Task: estimate the vdW-DF-cx result for CuLaOTe [No. 129].
Answer: volume 20 Å³ per atom

Task: estimate the LDA result for SrO2 [I4/mmm].
Answer: volume 13 Å³ per atom
As measured, SrO2 (I4/mmm) has a volume of 13.76 Å³/atom (diffraction).

Q: What does revPBE+D3 give for Tl2TeBr6 [P4/mnc] (remark: D3 may have made this false)?
A: The theoretical band gap is 1.9 eV.
When it is measured, the optical gap is 2.06 eV (optical).

Task: estimate the PBE0 result for Al₅O₁₂Y₃ garnet.
Answer: electronic permittivity 3.29
When it is measured, the electronic permittivity is 3.5 (garnet).

Q: What does BLYP give for CsCl-type ClTl?
A: The electronic permittivity is 4.53.
In the lab, it shows an electronic permittivity of 5.19.

Q: What does OFR2 give for fcc Ir [No. 225]?
A: The volume is 14 Å³ per atom.
Experimentally, it has a volume of 14.15 Å³/atom (diffraction).

Task: estimate the rev-vdW-DF2 result for K2Mn(SO4)2·2H2O [P-1].
Answer: volume 12 Å³ per atom
Experimentally, K2Mn(SO4)2·2H2O (P-1) has a volume of 11.94 Å³/atom (diffraction).

Q: What does AM05 give for spinel CdCr₂S₄?
A: The theoretical least direct gap is 0.58 eV.

Q: What does rVV10 give for tetragonal Ni₃P?
A: The magnetic moment is 0.0 μB per atom.

Q: What does SCAN give for cubic Laves phase Rh₂Y?
A: The volume is 17 Å³ per atom.
In experiments on it, the volume is 17.56 Å³/atom (diffraction).

Task: estimate the r2SCAN+D4 result for C15 NbCo2 [Fd-3m].
Answer: lattice constant a 6.763 Å
In the lab, it shows a = 6.758 Å (C15 Cu2Mg type).

Task: estimate the r2SCAN0 result for hexagonal CrH.
Answer: lattice constant a 2.939 Å and lattice constant c 4.805 Å
Experiment gives it a = 2.727 Å (hcp).

Q: What does RPA give for monoclinic CrS (at the r2SCAN geometry)?
A: The cohesive energy is 3.94 eV per atom.
As measured, CrS (phase not stated) has a cohesive energy of 824 kJ/mol (heats of formation).

Task: estimate the MS2 result for monoclinic NiP2 [C2/c].
Answer: volume 14 Å³ per atom
In experiments on it, the volume is 14.50 Å³/atom (diffraction).

Task: estimate the B3LYP result for rock-salt SnTe.
Answer: elastic constant C33 96.5 GPa, elastic constant C44 18.2 GPa and elastic constant C66 18.2 GPa
Experiment gives it a C44 of 11.33 GPa (rock salt, 300 K).

Task: estimate the optB88-vdW result for GeIn₂Na₂Se₆ [No. 9].
Answer: formation energy -0.7 eV per atom

Task: estimate the r2SCAN+D4 result for B2 NiTi [No. 221].
Answer: spin moment of Ti 0.00 μB and spin moment of Ni 0.00 μB

Q: What does r2SCAN give for V2GeC [P63/mmc]?
A: The bulk modulus is 190 GPa.
Experimentally, it has a bulk modulus of 165 GPa (MAX phase).

Task: estimate the vdW-DF3-opt2 result for CsNbB2O6 [Pmn21].
Answer: formation energy -2.7 eV per atom

Task: estimate the HSE06 result for C49 Si₂Zr.
Answer: bulk modulus 136 GPa

Task: estimate the PBE result for fluorite-type H₂Lu.
Answer: volume 11 Å³ per atom
Experimentally, it has a volume of 10.62 Å³/atom (diffraction).

Q: What does HSEsol give for wolframite-type MgMoO4 [P2/c]?
A: The lattice constant a is 4.661 Å, the lattice constant b is 5.640 Å, the lattice constant c is 4.839 Å and the cell angle β is 90.13 degrees.

Q: What does MS2 give for antifluorite K₂Se?
A: The volume is 37 Å³ per atom.
When it is measured, the volume is 37.69 Å³/atom (diffraction).

Task: estimate the r2SCANh result for K₃Mo₁₀O₃₀ [No. 12].
Answer: Debye temperature 394 K
In the lab, K0.30MoO3 (alloy, C2/m) shows a Debye temperature of 320 K (calorimetric, low-temperature specific heat).

Q: What does vdW-DF3-opt2 give for γ-Ag₂O₄W?
A: The volume is 15 Å³ per atom.

Q: What does r2SCAN+D3 give for monoclinic MgO₄W?
A: The volume is 11 Å³ per atom.
As measured, it has a volume of 11.00 Å³/atom (diffraction).

Q: What does PET-OMat (a learned potential that was trained on PBE), at its own relaxed structure and not DFT's give for inverse Heusler CoFe₂Si [No. 216]?
A: The formation energy is -0.4 eV per atom.

Task: estimate the r2SCAN0 result for CuAs2O4 [P42/mbc].
Answer: elastic constant C33 189 GPa, elastic constant C44 22.3 GPa and elastic constant C66 28.6 GPa

Task: estimate the B3LYP result for La3Ni [Pnma].
Answer: magnetic moment 0.0 μB per atom

Q: What does r2SCAN+D3 give for rock-salt BaTe [No. 225]?
A: The formation energy is -2.1 eV per atom.
In experiments on it, the formation enthalpy is -266 kJ/mol (NaCl type (B1), 298 K).

Q: What does SCAN give for HfGeO4 [I41/a]?
A: The lattice constant a is 4.846 Å and the lattice constant c is 10.481 Å.
Experimentally, it has a = 4.849 Å (scheelite, X-ray diffraction).

Task: estimate the HSE06+D3 result for L21 CuRh₂Sn.
Answer: lattice constant a 6.054 Å
When it is measured, a = 6.146 Å (diffraction).